Task: estimate the DFT (PBEsol) result for GeSiCSn [Pmn21] (+3% uniaxial strain along [100], other dimensions held).
Answer: theoretical E_gap 0.0 eV

Q: What does DFT (PBE) give for InScYN3 [I4mm] (+3% biaxial strain in the (110) plane)?
A: The theoretical E_gap is 0.6 eV.

Q: What does HSE06 hybrid DFT give for TiSiO4 [P2] (-1.5% biaxial strain in the (001) plane, other dimensions held)?
A: The theoretical E_gap is 5.8 eV.

Q: What does r2SCAN meta-GGA give for an isolated sheet of MoTaSe4 (+2% uniaxial strain in its plane, at right angles to a shortest lattice vector, other dimensions held)?
A: The theoretical E_gap is 0.0 eV.

Task: estimate the HSE06@PBE result for ordered Sn0.5Ge0.5Si2N4 [Pm] (+2.4% uniaxial strain along [100]).
Answer: theoretical E_gap 3.9 eV

Q: What does HSE03 give for Ta3VO10 [Amm2] (remark: doubtful: the cell's symmetry or starting geometry may have kept it from a lower structure)?
A: The theoretical E_gap is 3.0 eV.

Q: What does DFT (PBE) give for Al2CoIr [Fm-3m] (-1% uniaxial strain along [111])?
A: The theoretical E_gap is 0.0 eV.

Task: estimate the DFT (PBEsol) result for K2Te3 [Pnma] (remark: doubtful: the k-points may have missed a band edge, or a crossing of bands).
Answer: theoretical E_gap 0.7 eV

Q: What does PBE+D3(BJ) give for ordered PtS1.5Se0.5 [P3m1]?
A: The theoretical E_gap is 0.0 eV.

Q: What does HSE06 hybrid DFT give for ordered W0.75Mo0.25O3 [Pmm2] (+1.6% biaxial strain in the (001) plane)?
A: The theoretical E_gap is 1.4 eV.

Task: estimate the PBE0 result for CdZn3S4 [Pm] (-1.6% biaxial strain in the (100) plane).
Answer: theoretical E_gap 3.4 eV
Experimentally, Cd0.25Zn0.75S (alloy, P63mc) has a band gap of 3.2 eV (film, optical absorption).

Task: estimate the r2SCAN meta-GGA result for AlTaO4 [C2/m] (-0.75% uniaxial strain along [010]).
Answer: theoretical E_gap 4.6 eV

Task: estimate the r2SCAN meta-GGA result for Pt3PdSiGe3 [Pm] (-1.5% biaxial strain in the (001) plane, other dimensions held).
Answer: theoretical E_gap 0.0 eV

Q: What does DFT (PBEsol) give for CdSnSi2O6 [C2/c] (on the lattice of SnZnSi2O6)?
A: The theoretical E_gap is 2.8 eV.

Task: estimate the GW (G0W0 from PBE) result for ordered GaSe0.25S0.75 [P3m1] (-1.6% biaxial strain in the (0001) plane).
Answer: theoretical E_gap 2.4 eV

Q: What does vdW-DF-C09 give for SnPtS2Se2 [C2/m]?
A: The theoretical E_gap is 0.0 eV.